Calculated properties

Calculations on AgSbS2 (P2/c) with hybrid DFT (HSE06) yield a theoretical band gap of 1.36 eV. In experiments on AgSbS2 (phase not stated), the band gap is 1.72 eV. Calculations on Mo5 Pt10 Ta1 (Immm) with hybrid DFT (HSE06) yield a theoretical band gap of 0.00 eV. Calculations on As5 La1 Y4 (C2/m) with BLYP yield a theoretical band gap of 0.00 eV. Calculations on zincblende CuCl with hybrid DFT (HSE06) yield a theoretical band gap of 1.74 eV. Experimentally, it has a band gap of 3.39 eV (low temperature, exciton energy plus binding energy, exciton spectroscopy). Calculations on Ca1 P1 Ru1 (P4/nmm) with MS-PBEl yield a theoretical band gap of 0.00 eV. Calculations on a thin film exposing the (001) face of B2 Mo1 Ni1 (thickness: approx. 13 Å, indexing: ordered cell, substitution: Ir for outermost Ni) with hybrid DFT (HSE06) yield a theoretical band gap of 0.00 eV. With HSEsol, we obtain for a Ca1 O4 Sb1(100) slab (P1̄) (t_film = 15.4 Å) a theoretical band gap of 3.97 eV. With hybrid DFT (HSE06), we obtain for an Ag2 Ca3(100) slab (P4/mbm) (t_film = 8.0 Å) a theoretical band gap of 0.00 eV. With rSCAN, we obtain for chalcopyrite AgAlS2 (I-42d) a theoretical band gap of 2.47 eV. Measurements on it find a band gap of 3.13 eV (single crystal, room-temperature gap). With HISS, we obtain for the (010) surface of ScMo5 (Cmmm) (9.6 Å film) a theoretical band gap of 0.00 eV. With DFT (r2SCAN), we obtain for a Ca2 O5 W1(001) slab (C2) (t_film = 21.5 Å) a theoretical band gap of 3.83 eV. Calculations on a Ba1 Ir1 P1(001) slab (Cmce) (t_film = 11.5 Å) with r2SCAN+SOC yield a theoretical band gap of 0.00 eV. Calculations on Al2 B6 Mg1 (P6/mmm) with hybrid DFT (HSE06) yield a theoretical band gap of 0.00 eV. Calculations on a C3 Nb1 Ta2 W1(112̄0) slab (R3m) (t_film = 7.7 Å) with hybrid DFT (HSE06) yield a theoretical band gap of 0.00 eV. Calculations on a Ba1 O2 Zn1(100) slab (Pna2₁) (t_film = 15.8 Å) with hybrid DFT (HSE06) yield a theoretical band gap of 2.97 eV. With hybrid DFT (HSE06), we obtain for an ordered Hf₀.₅Ti₁.₅CN(112̄0) slab (R3m) (t_film = 4.6 Å) a theoretical band gap of 0.00 eV.